DFT results

Within r2SCAN+D3(BJ), a neutral V vacancy in PVS4 (P-1) (36-atom cell, from the pure elements) (remark: doubtful: it includes the strain energy of another functional's geometry) is found to have a ΔE_f of 6.55 eV.

Within r2SCAN+SOC, the (110) surface of Fr3Bi (Fm-3m) (6.6 Å film) (remark: doubtful: it includes the strain energy of another functional's geometry) is found to have an E_surf of 0.11 J/m^2.

Within PET-OMat-S (machine-learned potential), the (001) face of NaCl-type NdP (11.5 Å slab) is found to have an E_surf of 0.67 J/m^2.

Within HSE, Ge1 Nb1 Si3 Ti3 (Pm) is found to have an average DOS within approximately ±0.4 eV of the Fermi level of 0.407 states/eV per atom.

Within GGA-PBEsol, the (100) surface of Ca2Pd2Cu (Fdd2) (4.8 Å film) is found to have an electron work function of 3.34 eV.

A neutral Se vacancy (site 2 of 6) in Cd4SSe3 (Pm) (32-atom cell, from the pure elements) was studied in r²SCAN, where its ΔE_f equals 2.97 eV.

The (100) surface of Zn5S4Te (I-4) (13.0 Å film) was studied in GGA-PBEsol, where its E_surf equals 0.92 J/m^2.

Within SCAN0, Eu1 Ge1 Hg1 Se4 (Ama2) is found to have a calculated largest gap near E_F of 2.005 eV, a calculated HOMO-LUMO gap of 2.005 eV and a highest spin moment of any atom of 6.714 μB. In the lab, it shows a band gap of 1.97 eV (UV-vis-NIR diffuse reflectance).

Within r²SCAN, the (100) surface of MgZn2S2Te (Imm2) (10.0 Å film) is found to have an E_surf of 0.36 J/m^2.

Within r²SCAN, a neutral Hf-on-Pd antisite (site 4 of 4) in Hf2Pd9Sn (P4/mmm) (24-atom cell, from the pure elements) is found to have a ΔE_f of 1.14 eV.

Neutral carbon in an interstitial position in In1 La3 O3 (C2/m) (calculated in a cell of 28 atoms) was studied in rev-vdW-DF2 (remark: doubtful), where its average DOS within approximately ±0.4 eV of the Fermi level equals 0.297 states/eV per atom.

Pb3 Se1 Te2 (P4/nmm) was studied in HSE, where its calculated energy band gap equals 0.89 eV.